DFT-PBE gives LaNiIn3 (space group Pm-3m, no. 221) a largest local magnetic moment (spin contribution) of 0.000 μB. EAM (force field) predicts that Co2PtPd2Ni3 (space group Pmm2, no. 25) has a minimum optical phonon frequency ω_min at the Γ point (imaginary modes negative) of 100.3 cm⁻¹. DFT-PBEsol gives BaPbSn2O6 (space group Amm2, no. 38) an E_form of -1.91 eV per atom. DFT (LDA) gives Ru3Al2 (space group P-6m2, no. 187) an E_form of -0.04 eV per atom. MACE-MPA-0 (machine-learned potential) predicts that Ba2SbNbO6 (space group P4/mmm, no. 123) has a K_0 of 105 GPa. In the lab, unstrained Hf2Cu (I4/mmm) shows a volume of 18.64 Å³/atom (diffraction). DFT-r2SCAN predicts that MoSi2-type Hf2Cu (space group I4/mmm) (-0.8% biaxial strain in the (001) plane) has an average volume per atom of 18.4 A^3/atom. PBEsol+D3 predicts that MgCdSn2O6 (space group R3) (-0.5% biaxial strain in the (0001) plane) has a calculated E_g^dir of 1.792 eV. DFT-r2SCAN gives AuInSbCl (space group R3m, no. 160) (at 1.5 GPa) a D(E) averaged from about 0.2 eV below to about 0.2 eV above E_F of 0.418 states/eV per atom and a Fermi velocity averaged over the Fermi surface of 6.725 10⁵ m/s.